Calculated properties

## ordered PbS$_{0.5}$Se$_{0.5}$ (space group P4/nmm), uniaxial strain ε = -2.4% along [001]
PBEsol results
V/N: 27 Å³/atom

## antifluorite potassium hexabromoplatinate(IV), biaxial ε$_{∥}$ = +1.5%, (001) plane
LDA results
V/N: 28 Å³/atom
experimental value: unstrained K2PtBr6 (Fm-3m): volume = 30.80 Å³/atom (diffraction)

## AgNaCl$_{2}$ (space group R$\bar{3}$m)
PET-MAD-S 1.6 (machine-learned potential) results
V/N: 22 Å³/atom

## Ba$_{2}$ZrPbO$_{6}$ (space group I4/m), biaxial ε$_{∥}$ = -0.8%, (001) plane
MACE-MPA-0 (machine-learned potential) results
V/N: 16 Å³/atom

## GaB$_{3}$N$_{3}$P (space group Pmm2)
r2SCAN+D3(BJ) results
V/N: 12 Å³/atom

## Pb$_{2}$GaSbO$_{6}$ (space group P4/mmm), biaxial ε$_{∥}$ = -2%, (100) plane
PBE results
V/N: 13 Å³/atom

## gallium(III) sulfide (Ga$_{2}$S$_{3}$) (space group Imm2), P = 4 GPa
LDA results
V/N: 19 Å³/atom
experimental value: Ga2S3 (Cc) at ambient pressure: volume = 21.34 Å³/atom (294 K, diffraction)

## ordered Sr$_{0.5}$Ca$_{0.5}$CoO$_{2}$ (space group I4/mmm), biaxial ε$_{∥}$ = -0.75%, (110) plane
rigid-ion Morse (force field) results
remark: doubtful: it relaxed to a cell whose proportions differ from the given one's by over 8%
V/N: 13 Å³/atom